DFT results

Q: What does LDA+SOC give for SbH [P21/m]?
A: The volume per atom is 18.9 Å³ per atom.

Task: estimate the MACE-MPA-0+D3(BJ) (machine-learned potential) result for monoclinic CsKSn2O3 [#5].
Answer: enthalpy of formation -1.61 eV/atom

Task: estimate the r2SCAN50 result for trigonal Zn2Cd4SeTe5 [#156].
Answer: theoretical lowest direct bandgap 3.662 eV

Task: estimate the r²SCAN result for tetragonal CuScS2 [#122] (on the lattice of CuInS2).
Answer: theoretical lowest direct bandgap 1.477 eV
When unstrained CuScS2 (P3m1) is measured, the smallest direct gap is 2.3 eV (optical absorption).

Q: What does vdW-DF-C09 give for tetragonal Pt3Ni2Au [#123]?
A: The theoretical band gap E_g is 0.00 eV.

Q: What does rSCAN give for Rb2YSbTe4 [P2/m] (on the lattice of K2YSbTe4)?
A: The theoretical band gap E_g is 1.46 eV.

Q: What does PBEsol give for Cu2In [Cmcm] (+1.5% biaxial strain in the (001) plane, other dimensions held) (remark: without LO-TO splitting)?
A: The ω_max(Γ) is 215 cm^-1.

Task: estimate the HSE06 result for hexagonal LuAgO2 [#194].
Answer: theoretical band gap E_g 3.55 eV